[DFT-r2SCAN] Ba2O2S2Si (space group No. 11) (remark: doubtful): reciprocal of the direction-averaged inverse hole effective mass = 1.347 m_0
[SOGGA] AgAl7 (space group R-3m), (11-20) surface, 5.7 Å film: work function Φ = 4.21 eV
[DFT-PBEsol] TaRhSi (space group Pnma), Nb substituting for Ta, 1 in 8: energy of substitution = -0.14 eV
[r²SCAN+rVV10] SnGeO3 (space group R-3), sheet, 2 layers: CBM effective mass = 0.71 m_0
[DFT-PBEsol] CrPd8 (space group No. 139) (remark: not the ground state): polycrystalline transverse sound velocity = 2.362 km s⁻¹, Θ_D (elastic) = 325.7 K
[BEEF-vdW] ClHNiO (space group No. 8), Pd incorporated on the Ni sublattice (PdNi), 1/9 substitution: net spin magnetisation per cell = 14 μ_B, highest spin moment of any atom = 1.529 μ_B
[DFT-r2SCAN] CaS2Y (space group No. 194), Zr incorporated on the Ca sublattice (ZrCa), 1/8 substitution: energy of substitution = 1.90 eV
[DFT-r2SCAN] Au2Ag5Zn4 (space group C2/m), Ni substituting for Zn (next to 7 Ag, 2 Au and 3 Zn), 1 in 12: a-axis lattice constant = 9.165 Å, b = 4.043 Å, unit cell dimension c = 9.706 Å, ⟨d⟩ from the doped site to its 12 NNs = 2.775 Å, atomic volume change ΔΩ/Ω_0 = -0.626 %
[DFT-PBEsol] B2Ba2CaS6 (space group No. 12): average volume per atom = 23.2 Å3/atom
[DFT-r2SCAN] MnP-type platinum silicide: formation energy = -0.69 eV/atom; vs experiment: formation enthalpy -120 kJ/mol (298.15 K)
[PET-OMat-S (machine-learned potential)] MgSe3Y2 (space group No. 139) (remark: without LO-TO splitting): highest optical phonon frequency at Γ = 233 cm⁻¹
[MACE-MPA-0 (machine-learned potential)] A15 chromium: average volume per atom = 11.9 Å3/atom; vs experiment: Cr (Im-3m): volume 11.99 Å³/atom (diffraction)